Computed values

InGa2AlSb4 in R3m, No. 160 was studied in r²SCAN, where its lattice constant a equals 4.419 Å, its c lattice constant equals 43.39 Å, its density equals 5.215 g/cc, its avg. NN distance r_NN equals 2.680 Å, its shortest center-to-vertex distance in the Al coordination polyhedron equals 2.665 Å and its maximum distance from Al to its first-shell neighbors equals 2.692 Å.
Ca2BiTaO6 in P21/c, No. 14 (at a pressure of 8 GPa) was studied in GGA-PBEsol, where its lattice constant a equals 8.411 Å, its unit cell dimension b equals 5.341 Å, its c lattice constant equals 5.756 Å, its density equals 7.271 g/cc, its avg. NN distance r_NN equals 2.075 Å and its shortest center-to-vertex distance in the Bi coordination polyhedron equals 2.205 Å.
Cu5NiSn2 in Amm2, No. 38 was studied in r²SCAN, where its lattice constant a equals 4.276 Å, its unit cell dimension b equals 5.389 Å, its c lattice constant equals 9.569 Å, its density equals 9.245 g/cc, its avg. NN distance r_NN equals 2.577 Å and its shortest center-to-vertex distance in the Cu coordination polyhedron equals 2.523 Å.
SnGe3Se3Te in Pm, No. 6 (under uniaxial strain of -0.75% in the [010] direction) was studied in rev-vdW-DF2, where its lattice constant a equals 4.487 Å, its unit cell dimension b equals 4.010 Å, its c lattice constant equals 11.42 Å, its density equals 5.668 g/cc, its avg. NN distance r_NN equals 2.635 Å and its shortest center-to-vertex distance in the Te coordination polyhedron equals 2.770 Å.
Within r²SCAN, pyrochlore In2Ge2O7 is found to have a lattice constant a of 9.755 Å, a density of 6.968 g/cc, an avg. NN distance r_NN of 1.949 Å, a shortest center-to-vertex distance in the In coordination polyhedron of 2.112 Å and a maximum distance from In to its first-shell neighbors of 2.112 Å.
Fe2Co3Pt7Ni2 in P4mm, No. 99 was studied in GGA-PBEsol, where its lattice constant a equals 2.671 Å, its c lattice constant equals 25.56 Å, its density equals 16.12 g/cc and its avg. NN distance r_NN equals 2.620 Å.
In2PAs in P-4m2, No. 115 (at a pressure of 2 GPa) was studied in GGA-PBEsol, where its lattice constant a equals 4.184 Å, its c lattice constant equals 5.903 Å, its density equals 5.391 g/cc, its avg. NN distance r_NN equals 2.546 Å, its shortest center-to-vertex distance in the In coordination polyhedron equals 2.532 Å and its maximum distance from In to its first-shell neighbors equals 2.589 Å.
Within PBE+U, KCuMnF6 in P-1 is found to have a lattice constant a of 6.854 Å, a unit cell dimension b of 7.444 Å and a c lattice constant of 7.460 Å.
Within GGA-PBEsol, ZnAuAlO4 in R3m, No. 160 (at a pressure of 8 GPa) is found to have a lattice constant a of 3.279 Å, a c lattice constant of 24.57 Å, a density of 7.697 g/cc, an avg. NN distance r_NN of 1.927 Å, a shortest center-to-vertex distance in the O coordination polyhedron of 1.854 Å and a maximum distance from O to its first-shell neighbors of 2.118 Å.
Within GGA-PBEsol, CoNi3 in Cmmm, No. 65 (ε_biax = +2% in the (001) plane) is found to have a lattice constant a of 4.991 Å, a unit cell dimension b of 7.099 Å, a c lattice constant of 2.411 Å, a density of 9.139 g/cc, an avg. NN distance r_NN of 2.411 Å and a shortest center-to-vertex distance in the Co coordination polyhedron of 2.411 Å.
MnP-type NiGe (ε_biax = -2.4% in the (001) plane) was studied in GGA-PBEsol, where its lattice constant a equals 5.171 Å, its unit cell dimension b equals 3.376 Å, its c lattice constant equals 5.908 Å, its density equals 8.457 g/cc, its avg. NN distance r_NN equals 2.311 Å and its shortest center-to-vertex distance in the Ni coordination polyhedron equals 2.311 Å. Measurements on NiGe (Pnma) find a = 5.4, b = 3.45, c = 5.85 Å (powder, X-ray diffraction, on the paper's own axes).
Within GGA-PBE, NiAu2O4 in I41/a, No. 88 (ε_biax = +1% in the (001) plane) is found to have a lattice constant a of 5.606 Å, a c lattice constant of 11.03 Å, a density of 9.896 g/cc, an avg. NN distance r_NN of 1.941 Å, a shortest center-to-vertex distance in the O coordination polyhedron of 1.890 Å and a maximum distance from O to its first-shell neighbors of 2.081 Å.
Within GGA-PBEsol, Ni2PtCuAl2 in P-4m2, No. 115 (at a pressure of 5 GPa) is found to have a lattice constant a of 4.058 Å, a c lattice constant of 5.280 Å, a density of 8.210 g/cc, an avg. NN distance r_NN of 2.384 Å, a shortest center-to-vertex distance in the Pt coordination polyhedron of 2.449 Å and a maximum distance from Pt to its first-shell neighbors of 2.640 Å.
Within GGA-PBEsol, SrLaPd4As4 in C2/m is found to have a lattice constant a of 11.17 Å, a unit cell dimension b of 4.317 Å, a c lattice constant of 8.638 Å, a density of 8.228 g/cc, an avg. NN distance r_NN of 2.672 Å and a conventional unit cell angle β of 112.8 deg.
Within GGA-PBE, Cd2ZnTe3 in Cm, No. 8 (under uniaxial strain of +0.5% in the [001] direction) is found to have a lattice constant a of 23.78 Å, a unit cell dimension b of 4.567 Å, a c lattice constant of 7.976 Å, a density of 5.479 g/cc, an avg. NN distance r_NN of 2.758 Å and a shortest center-to-vertex distance in the Zn coordination polyhedron of 2.692 Å.
Within GGA-PBEsol, Ca2SiO4 in P21/c, No. 14 (under uniaxial strain of -1.5% in the [100] direction) is found to have a lattice constant a of 5.626 Å, a unit cell dimension b of 8.242 Å, a c lattice constant of 9.124 Å, a density of 3.067 g/cc, an avg. NN distance r_NN of 1.826 Å and a shortest center-to-vertex distance in the Ca coordination polyhedron of 2.281 Å. Measurements on Ca2SiO4 (P21/c) find a = 5.505, b = 6.752 Å (synchrotron powder XRD, on the paper's own axes). Measurements on unstrained Ca2SiO4 (β, P21/c) find a density of 3.2 g/cm³.
Within GGA-PBE, ScNbO4 in P-4m2, No. 115 (at a pressure of 2 GPa) is found to have a lattice constant a of 3.506 Å, a c lattice constant of 5.231 Å, a density of 5.213 g/cc, an avg. NN distance r_NN of 2.013 Å, a shortest center-to-vertex distance in the Nb coordination polyhedron of 1.973 Å and a maximum distance from Nb to its first-shell neighbors of 1.973 Å.
Within GGA-PBE, Ti2Mo2CN in I-4m2, No. 119 is found to have a lattice constant a of 4.237 Å, a c lattice constant of 8.528 Å, a density of 6.803 g/cc, an avg. NN distance r_NN of 2.029 Å, a shortest center-to-vertex distance in the N coordination polyhedron of 2.053 Å and a maximum distance from N to its first-shell neighbors of 2.122 Å.
fluorite ThO2 was studied in r²SCAN, where its lattice constant a equals 5.602 Å, its density equals 9.977 g/cc, its avg. NN distance r_NN equals 2.426 Å, its shortest center-to-vertex distance in the O coordination polyhedron equals 2.426 Å and its maximum distance from O to its first-shell neighbors equals 2.426 Å. In the lab, ThO2 (Fm-3m) shows a = 5.595 Å (thorianite, fluorite type) and a density of 9.86 g/cm³ (298 K).
Within rVV10, PdSeS in Pca21, No. 29 (ε_biax = +1.5% in the (001) plane) is found to have a lattice constant a of 7.704 Å, a unit cell dimension b of 5.941 Å, a c lattice constant of 5.723 Å, a density of 5.514 g/cc, an avg. NN distance r_NN of 2.327 Å and a shortest center-to-vertex distance in the Pd coordination polyhedron of 2.388 Å.
ZnCdPbO3 in P4mm, No. 99 (at a pressure of 6 GPa) was studied in r2SCAN+rVV10, where its lattice constant a equals 3.984 Å, its c lattice constant equals 10.58 Å, its density equals 8.561 g/cc, its avg. NN distance r_NN equals 2.140 Å, its shortest center-to-vertex distance in the O coordination polyhedron equals 2.031 Å and its maximum distance from O to its first-shell neighbors equals 2.333 Å.
rhombohedral KNbO3 (under uniaxial strain of +1% in the [0001] direction) was studied in GGA-PBE, where its lattice constant a equals 5.726 Å, its c lattice constant equals 7.130 Å, its density equals 4.429 g/cc, its avg. NN distance r_NN equals 2.070 Å, its shortest center-to-vertex distance in the Nb coordination polyhedron equals 1.890 Å and its maximum distance from Nb to its first-shell neighbors equals 1.890 Å. As measured, unstrained KNbO3 (orthorhombic, Amm2) has a density of 4.617 g/cm³.
TiW in Cmmm, No. 65 (under uniaxial strain of +2.4% in the [001] direction) was studied in GGA-PBE, where its lattice constant a equals 3.146 Å, its unit cell dimension b equals 4.517 Å, its c lattice constant equals 4.595 Å, its density equals 11.78 g/cc, its avg. NN distance r_NN equals 2.753 Å and its shortest center-to-vertex distance in the Ti coordination polyhedron equals 2.753 Å.
Al2AsSb in P-4m2, No. 115 (P222 ordered phase) was studied in GGA-PBEsol, where its lattice constant a equals 4.191 Å, its c lattice constant equals 5.922 Å, its density equals 4.002 g/cc and its avg. NN distance r_NN equals 2.534 Å.
Within GGA-PBEsol, In3AlO6 in R3, No. 146 is found to have a lattice constant a of 5.325 Å, a c lattice constant of 14.04 Å, a density of 6.755 g/cc and an avg. NN distance r_NN of 1.994 Å.
YCr2SbO6 in C2/c, No. 15 was studied in PBE+U, where its lattice constant a equals 10.03 Å, its unit cell dimension b equals 5.714 Å, its c lattice constant equals 9.408 Å and its conventional unit cell angle β equals 109.6 deg.
V2TaNbO8 in Imm2 was studied in GGA-PBE, where its lattice constant a equals 6.687 Å, its unit cell dimension b equals 6.691 Å, its c lattice constant equals 6.002 Å, its density equals 6.231 g/cc, its avg. NN distance r_NN equals 1.981 Å and its shortest center-to-vertex distance in the V coordination polyhedron equals 1.975 Å.
sinoite (Si2N2O) (ε_biax = -1.2% in the (001) plane) was studied in GGA-PBEsol, where its lattice constant a equals 8.824 Å, its unit cell dimension b equals 5.455 Å, its c lattice constant equals 4.879 Å, its density equals 2.834 g/cc, its avg. NN distance r_NN equals 1.666 Å and its shortest center-to-vertex distance in the Si coordination polyhedron equals 1.628 Å. In experiments on Si2N2O (Cmc21), a = 8.891, b = 5.478, c = 4.83 Å (diffraction, on the paper's own axes). In experiments on unstrained Si2N2O (orthorhombic, Cmc21), the density is 2.81 g/cm³ (theoretical (full) density).
HfGeSi4N8 in I-4 (+0.5% uniaxial strain along [001]) was studied in GGA-PBEsol, where its lattice constant a equals 6.727 Å, its c lattice constant equals 6.632 Å, its density equals 5.262 g/cc, its avg. NN distance r_NN equals 1.768 Å, its shortest center-to-vertex distance in the Hf coordination polyhedron equals 1.997 Å and its maximum distance from Hf to its first-shell neighbors equals 1.997 Å.
Within PBE+D3(BJ), Sb3AsSe3 in R3m (-1.2% uniaxial strain along [1-100]) is found to have a lattice constant a of 10.21 Å, a c lattice constant of 6.571 Å, a density of 5.653 g/cc, an avg. NN distance r_NN of 2.487 Å, a shortest center-to-vertex distance in the Se coordination polyhedron of 2.406 Å and a maximum distance from Se to its first-shell neighbors of 2.593 Å.
Within GGA-PBEsol, ZrSi2 in Fddd, No. 70 is found to have a lattice constant a of 5.063 Å, a unit cell dimension b of 8.588 Å, a c lattice constant of 8.946 Å, a density of 5.034 g/cc, an avg. NN distance r_NN of 2.647 Å and a shortest center-to-vertex distance in the Zr coordination polyhedron of 2.695 Å. In experiments on ZrSi2 (Cmcm), the density is 4.9 g/cm³ (theoretical density).
Cu2Sb in P4/nmm was studied in GGA-PBEsol, where its lattice constant a equals 3.959 Å, its c lattice constant equals 6.049 Å, its density equals 8.716 g/cc and its avg. NN distance r_NN equals 2.569 Å. Experiment gives it a = 3.99, c = 6.09 Å (Cu2Sb type) and a density of 8.339 g/cm³.